Calculated properties

When Pt4ZrY (space group F-43m) (10 GPa) is calculated with GGA-PBEsol, the a is 7.404 Å, the calculated density is 15.71 g/cm^3, the nearest-neighbor distance averaged over all atoms is 2.767 Å, the minimum distance from Zr to its nearest neighbors is 3.069 Å, the longest center-to-vertex distance in the Zr coordination polyhedron is 3.206 Å and the dilatation ΔV/V is -4.316 %.
We ran r2SCAN meta-GGA on TiZr2HfN4 (space group Pmm2) (+1% (001) biaxial strain) and found that its a is 3.151 Å, its b-axis length is 5.438 Å, its unit-cell edge length c is 5.368 Å, its calculated density is 8.390 g/cm^3, its nearest-neighbor distance averaged over all atoms is 2.226 Å and its minimum distance from N to its nearest neighbors is 2.198 Å.
We ran GGA-PBE on Ni2Pt2GeSi3 (space group Pm) (-2% (100) biaxial strain) and found that its a is 5.567 Å, its b-axis length is 3.432 Å, its unit-cell edge length c is 5.824 Å, its calculated density is 9.917 g/cm^3, its nearest-neighbor distance averaged over all atoms is 2.333 Å and its minimum distance from Pt to its nearest neighbors is 2.384 Å.
We ran PBE+D3(BJ) on ReTaS2Te2 (space group P3m1) (+0.75% (0001) biaxial strain) and found that its a is 3.420 Å, its unit-cell edge length c is 12.46 Å, its calculated density is 9.031 g/cm^3, its nearest-neighbor distance averaged over all atoms is 2.536 Å, its minimum distance from Ta to its nearest neighbors is 2.468 Å and its longest center-to-vertex distance in the Ta coordination polyhedron is 2.773 Å.
When GeBi3SbTe7 (space group P3m1) is calculated with rev-vdW-DF2, the a is 4.367 Å, the unit-cell edge length c is 23.85 Å, the calculated density is 7.227 g/cm^3, the nearest-neighbor distance averaged over all atoms is 3.069 Å, the minimum distance from Ge to its nearest neighbors is 3.011 Å and the longest center-to-vertex distance in the Ge coordination polyhedron is 3.021 Å.
When CoFe2Mn (space group Imm2) is calculated with GGA-PBE, the a is 2.816 Å, the b-axis length is 4.029 Å, the unit-cell edge length c is 8.038 Å, the calculated density is 8.214 g/cm^3 and the nearest-neighbor distance averaged over all atoms is 2.451 Å.
When Rh2ThSi2 (space group I4/mmm) is calculated with r2SCAN meta-GGA, the a is 4.106 Å, the unit-cell edge length c is 10.11 Å, the calculated density is 9.623 g/cm^3, the nearest-neighbor distance averaged over all atoms is 2.572 Å, the minimum distance from Si to its nearest neighbors is 2.426 Å and the longest center-to-vertex distance in the Si coordination polyhedron is 2.471 Å.
We ran rev-vdW-DF2 on Sn5PbO6 (space group P4mm) (+3% (001) biaxial strain) and found that its a is 3.987 Å, its unit-cell edge length c is 14.29 Å, its calculated density is 6.557 g/cm^3, its nearest-neighbor distance averaged over all atoms is 2.279 Å, its minimum distance from Sn to its nearest neighbors is 2.266 Å and its longest center-to-vertex distance in the Sn coordination polyhedron is 2.297 Å.
We ran DFT-LDA on HfLa2SrO6 (space group P21/c) and found that its a is 5.761 Å, its b-axis length is 6.080 Å, its unit-cell edge length c is 10.11 Å, its calculated density is 7.253 g/cm^3, its nearest-neighbor distance averaged over all atoms is 2.151 Å and its cell angle beta (conventional cell) is 124.2 °.
Experiment gives Eu4OCl6 (P63mc) a = 9.441 Å (X-ray diffraction). When Eu4OCl6 (space group P63mc) is calculated with PBE+U, the a is 9.556 Å and the unit-cell edge length c is 7.262 Å.
When Hg3CdMg2O6 (space group R3) (-1% (0001) biaxial strain) is calculated with GGA-PBEsol, the a is 5.921 Å, the unit-cell edge length c is 17.70 Å, the calculated density is 7.958 g/cm^3, the nearest-neighbor distance averaged over all atoms is 2.057 Å, the minimum distance from Cd to its nearest neighbors is 2.134 Å and the longest center-to-vertex distance in the Cd coordination polyhedron is 2.222 Å.
We ran r2SCAN meta-GGA on Ge2STe (space group P4/nmm) (3 GPa) and found that its a is 3.993 Å, its unit-cell edge length c is 11.29 Å, its calculated density is 5.623 g/cm^3, its nearest-neighbor distance averaged over all atoms is 2.623 Å and its mean bond length between the Ge site and its 6 nearest neighbours is 2.830 Å.
We ran r2SCAN meta-GGA on Ru6LaLuSi4 (space group P6/mmm) (-2% (0001) biaxial strain) and found that its a is 5.462 Å, its unit-cell edge length c is 7.350 Å, its calculated density is 9.030 g/cm^3, its nearest-neighbor distance averaged over all atoms is 2.535 Å, its minimum distance from Si to its nearest neighbors is 2.404 Å and its longest center-to-vertex distance in the Si coordination polyhedron is 2.439 Å.
We ran GGA-PBE on Al2CuTi (space group Imm2) (uniaxial strain ε = +4.5% along [010]) and found that its a is 2.722 Å, its b-axis length is 9.268 Å, its unit-cell edge length c is 4.894 Å, its calculated density is 4.448 g/cm^3, its nearest-neighbor distance averaged over all atoms is 2.671 Å and its minimum distance from Cu to its nearest neighbors is 2.654 Å.
In the lab, Ba2CaB2O6 (C2/m) shows a = 9.636, b = 5.432, c = 6.635 Å (crystal structure determination by diffraction, on the paper's own axes). We ran GGA-PBEsol on Ba2CaB2O6 (space group C2/m) (-1% biaxial strain in the (001) plane) and found that its a is 9.558 Å, its b-axis length is 5.370 Å, its unit-cell edge length c is 6.624 Å, its calculated density is 4.826 g/cm^3, its nearest-neighbor distance averaged over all atoms is 1.715 Å and its minimum distance from O to its nearest neighbors is 1.384 Å.
As measured, unstrained ScBe5 (CaCu5 type, P6/mmm) has a = 4.55, c = 3.5 Å. As measured, unstrained ScBe5 (P6/mmm) has a density of 2.381 g/cm³ (X-ray density). We ran r2SCAN meta-GGA on ScBe5 (space group P6/mmm) (-0.5% (0001) biaxial strain) and found that its a is 4.514 Å, its unit-cell edge length c is 3.519 Å, its calculated density is 2.407 g/cm^3, its nearest-neighbor distance averaged over all atoms is 2.259 Å, its minimum distance from Be to its nearest neighbors is 2.189 Å and its longest center-to-vertex distance in the Be coordination polyhedron is 2.257 Å.
We ran r2SCAN meta-GGA on YAgGe (space group P-62m) (-3% uniaxial strain along [11-20]) and found that its a is 7.119 Å, its unit-cell edge length c is 4.249 Å, its calculated density is 7.333 g/cm^3, its nearest-neighbor distance averaged over all atoms is 2.767 Å, its minimum distance from Ge to its nearest neighbors is 2.665 Å and its longest center-to-vertex distance in the Ge coordination polyhedron is 3.019 Å.
We ran r2SCAN meta-GGA on BaSrZr2O6 (space group Cmmm) and found that its a is 8.285 Å, its b-axis length is 8.335 Å, its unit-cell edge length c is 4.198 Å, its calculated density is 5.766 g/cm^3 and its nearest-neighbor distance averaged over all atoms is 2.228 Å.
When AgNi (space group Cmmm) is calculated with GGA-PBEsol, the a is 2.806 Å, the b-axis length is 4.452 Å, the unit-cell edge length c is 4.378 Å, the calculated density is 10.11 g/cm^3, the nearest-neighbor distance averaged over all atoms is 2.600 Å and the shortest interatomic distance involving Ag is 2.600 Å.
Experiment gives Cu2ZnSnSe4 (tetragonal, I-4) a density of 5.657 g/cm³ (single crystal, grown by chemical transport, X-ray density). Experiment gives unstrained Cu2ZnSnSe4 (I-4) a = 5.68, c = 11.36 Å. We ran GGA-PBE on kesterite CZTSe (space group I-4) (uniaxial strain ε = -4.5% along [001]) and found that its a is 5.871 Å, its unit-cell edge length c is 11.01 Å, its calculated density is 5.488 g/cm^3, its nearest-neighbor distance averaged over all atoms is 2.461 Å, its minimum distance from Cu to its nearest neighbors is 2.429 Å and its longest center-to-vertex distance in the Cu coordination polyhedron is 2.436 Å.
We ran r2SCAN meta-GGA on Pb2LuAsO6 (space group P4/mmm) (20 GPa) and found that its a is 4.004 Å, its unit-cell edge length c is 7.566 Å, its calculated density is 10.41 g/cm^3, its nearest-neighbor distance averaged over all atoms is 2.048 Å, its longest center-to-vertex distance in the O coordination polyhedron is 2.002 Å and its dilatation ΔV/V is -10.25 %.
When Zn2AsI (space group P3m1) is calculated with PBE+D3(BJ), the a is 4.174 Å, the unit-cell edge length c is 7.177 Å, the calculated density is 5.101 g/cm^3 and the nearest-neighbor distance averaged over all atoms is 2.486 Å.
We ran GGA-PBEsol on InSc3N4 (space group I4/mmm) (+1% (001) biaxial strain) and found that its a is 4.556 Å, its unit-cell edge length c is 8.997 Å, its calculated density is 5.436 g/cm^3, its nearest-neighbor distance averaged over all atoms is 2.222 Å, its minimum distance from N to its nearest neighbors is 2.167 Å and its longest center-to-vertex distance in the N coordination polyhedron is 2.332 Å.
When InSc7N8 (space group P2/m) (+3% (001) biaxial strain) is calculated with GGA-PBE, the a is 5.731 Å, the b-axis length is 3.313 Å, the unit-cell edge length c is 10.51 Å, the calculated density is 4.579 g/cm^3, the nearest-neighbor distance averaged over all atoms is 2.283 Å and the minimum distance from N to its nearest neighbors is 2.242 Å.
We ran DFT-LDA on Mo3Mn3IrPt (space group Pm) and found that its a is 5.337 Å, its b-axis length is 4.212 Å, its unit-cell edge length c is 5.355 Å, its calculated density is 13.28 g/cm^3, its nearest-neighbor distance averaged over all atoms is 2.525 Å and its cell angle beta (conventional cell) is 119.3 °.
We ran r2SCAN meta-GGA on Zr2Hf2C3N (space group R-3m) (+1% (0001) biaxial strain) and found that its a is 3.320 Å, its unit-cell edge length c is 32.05 Å, its calculated density is 9.601 g/cm^3, its nearest-neighbor distance averaged over all atoms is 2.300 Å, its minimum distance from N to its nearest neighbors is 2.350 Å and its longest center-to-vertex distance in the N coordination polyhedron is 2.350 Å.
We ran GGA-PBEsol on GeC5 (space group P3m1) (+2.4% (0001) biaxial strain) and found that its a is 2.833 Å, its unit-cell edge length c is 6.853 Å, its calculated density is 4.625 g/cm^3, its nearest-neighbor distance averaged over all atoms is 1.599 Å, its minimum distance from C to its nearest neighbors is 1.505 Å and its longest center-to-vertex distance in the C coordination polyhedron is 1.717 Å.
In experiments on Fe3Sn (P63/mmc), a = 5.464, c = 4.353 Å (powder, X-ray diffraction). When D019 Fe3Sn (space group P63/mmc) (spins ferromagnetic) is calculated with GGA-PBE, the a is 5.465 Å, the unit-cell edge length c is 4.306 Å, the calculated density is 8.536 g/cm^3 and the nearest-neighbor distance averaged over all atoms is 2.537 Å.
We ran GGA-PBEsol on In3AsSb2 (space group Imm2) and found that its a is 4.515 Å, its b-axis length is 13.54 Å, its unit-cell edge length c is 6.364 Å, its calculated density is 5.660 g/cm^3 and its nearest-neighbor distance averaged over all atoms is 2.703 Å.
When Ga4CoY (space group Cmcm) is calculated with GGA-PBE, the a is 4.120 Å, the b-axis length is 15.50 Å and the unit-cell edge length c is 6.463 Å.
When Gd2CF2 (space group P-3m1) is calculated with GGA-PBEsol, the a is 3.683 Å, the unit-cell edge length c is 6.434 Å, the calculated density is 8.011 g/cm^3 and the nearest-neighbor distance averaged over all atoms is 2.423 Å.
We ran r2SCAN meta-GGA on SnHf2GeO8 (space group Cmmm) (-0.75% (010) biaxial strain) and found that its a is 6.579 Å, its b-axis length is 6.714 Å, its unit-cell edge length c is 6.199 Å, its calculated density is 8.203 g/cm^3, its nearest-neighbor distance averaged over all atoms is 1.960 Å and its minimum distance from Hf to its nearest neighbors is 2.040 Å.